First-principles data

HSE06 gives SnAl2O4 (Ama2) a computed width of the largest electronic gap close to EF of 4.665 eV and a computed HOMO-LUMO gap of 4.665 eV.
B3LYP gives a Cd-on-Tl substitution (Cd_Tl) in TlCuHfSe3 (Cmcm) (Cd doping level: 25%) a computed width of the largest electronic gap close to EF of 0.452 eV and a computed HOMO-LUMO gap of 0.000 eV.
Experimentally, undoped SrAl2O4 (P21) has a band gap of 6.5 eV. HSE06 predicts that a N-on-O substitution (N_O) (site 1 of 3) in SrAl2O4 (Ama2) (N doping level: 3.12%) has a computed width of the largest electronic gap close to EF of 2.591 eV, a computed HOMO-LUMO gap of 2.591 eV, a total spin moment ms of the cell of 1 Bohr magnetons and a maximum spin magnetic moment on a single atom of 0.622 Bohr magnetons.
HSE06 predicts that a neutral missing Mg atom (v_Mg) (site 2 of 2) in Mg4SnSiO8 (P3m1) (42-atom supercell) has a computed width of the largest electronic gap close to EF of 3.025 eV, a computed HOMO-LUMO gap of 0.636 eV, a total spin moment ms of the cell of 2 Bohr magnetons and a maximum spin magnetic moment on a single atom of 0.557 Bohr magnetons.
HSE12s predicts that a neutral N self-interstitial (N_i) in Ca2VN3 (Cmc21) (36-atom supercell) has a computed width of the largest electronic gap close to EF of 2.391 eV, a computed HOMO-LUMO gap of 2.391 eV, a total spin moment ms of the cell of 1 Bohr magnetons and a maximum spin magnetic moment on a single atom of 0.284 Bohr magnetons.
LDA+U gives an Au-on-Ni substitution (Au_Ni) in HNiOCl (Cm) (substitution level 1/9) a computed width of the largest electronic gap close to EF of 1.810 eV and a computed HOMO-LUMO gap of 0.287 eV.
WC gives a Cl-on-O substitution (Cl_O) in Ba2ScBiO6 (R-3) (substitution level 1/18) a computed width of the largest electronic gap close to EF of 1.966 eV and a computed HOMO-LUMO gap of 0.000 eV.
HSE06+D3(BJ) predicts that Se substituting for S in KN2O2SF5 (P21/m) (1 in 4) has a computed width of the largest electronic gap close to EF of 4.202 eV and a computed HOMO-LUMO gap of 4.202 eV.
When undoped Rb2ZrCl4Br2 (alloy, Fm-3m) is measured, the optical gap is 3.78 eV (optical band gap). HSE06 gives an In-on-Zr substitution (In_Zr) in Rb2ZrCl4Br2 (C2/m) (substitution level 1/4) a computed width of the largest electronic gap close to EF of 4.011 eV and a maximum spin magnetic moment on a single atom of 0.147 Bohr magnetons.
r2SCANh predicts that CsTiO6I (P312) has a computed width of the largest electronic gap close to EF of 3.411 eV and a computed HOMO-LUMO gap of 3.411 eV.
AM05 predicts that a Te-on-Sb substitution (Te_Sb) in Al8PAs6Sb (Pmm2) (substitution level 1/4) has a computed width of the largest electronic gap close to EF of 0.936 eV and a computed HOMO-LUMO gap of 0.000 eV.
r²SCAN gives BaCoS2O8 (C2/m) a computed width of the largest electronic gap close to EF of 1.727 eV and a computed HOMO-LUMO gap of 1.727 eV.